crystal; symmetry; case; theory; remark; result; experimental value
Ti2W5; #166; -; HSE06 hybrid DFT; doubtful: it includes the strain energy of another functional's geometry; formation energy -0.03 eV/atom; -
CaTl2I4; #12; under 1 GPa; r2SCAN meta-GGA; -; "lowest optical-branch frequency at the BZ center (negative for an imaginary mode) 22.10 cm-1; average ε_∞ 4.769; mean long-wavelength refractive index 2.184"; -
PbZn3TeSSe2; #8; -; PBEsol+D3; -; electron effective mass 0.23 m0; -
ordered In0.5Al0.5P0.5As0.5; #156; -4.5% uniaxial deformation along [1-100], cell otherwise fixed; DSH; -; calculated lowest direct bandgap 2.152 eV; -
InAgSn8; C222; -; vdW-DF-cx; doubtful: it includes the strain energy of another functional's geometry; formation energy 0.00 eV/atom; -
In5Cu; #164; -; optB88-vdW; -; mean atomic volume 24.9 A^3/atom; -
TiSi3C4; Cm; -; r2SCAN meta-GGA; -; average Ti-site bond length (4 nearest neighbors) 2.016 Å; -
MoAlB4; #191; under uniaxial strain of -2.4% in the [1-100] direction; HSE06 hybrid DFT; -; "density of states N(E) averaged over approximately E_F ± 0.2 eV 0.247 states/eV per atom; energy difference ΔE with respect to the unstrained lattice 8.180 meV/atom; axial stress under uniaxial loading (tensile positive) -13.45 GPa"; -
diindium pentatelluride(I); #9; -; rVV10; -; mean atomic volume 36.0 A^3/atom; In2Te5 (C2/c): volume 35.19 Å³/atom (diffraction)
IrCu3; #139; -; PET-MAD-S 1.6 (machine-learned potential); -; formation energy 0.09 eV/atom; -
PtAg3; #221; under 8 GPa; OFR2; -; "density of states N(E) averaged over approximately E_F ± 0.2 eV 0.282 states/eV per atom; Fermi velocity averaged over the Fermi surface 8.597 10⁵ m/s"; -
TiIrBi; #216; -; DFT (PBEsol); -; "directionally averaged hole effective mass (harmonic mean) 0.378 m0; G_VRH 49.41 GPa; Hill-averaged Young's modulus 133.8 GPa; elastic modulus C11 221.2 GPa; elastic modulus C12 117.7 GPa"; -
PdCuO2; R-3m; -; DFT (PBEsol); -; lowest optical-branch frequency at the BZ center (negative for an imaginary mode) 152.3 cm-1; -
KLaHf2O6; #123; same cell size and shape as KLaTi2O6; DD-r²SCANH; -; calculated lowest direct bandgap 6.099 eV; -
BaTaNbO6; Cm; +1.5% uniaxial strain along [001], other dimensions held; r2SCAN meta-GGA; -; static k value 15.1; -
YScB4; #47; 1/1 superlattice; PET-OMAD-S (machine-learned potential); -; compression modulus 165 GPa; -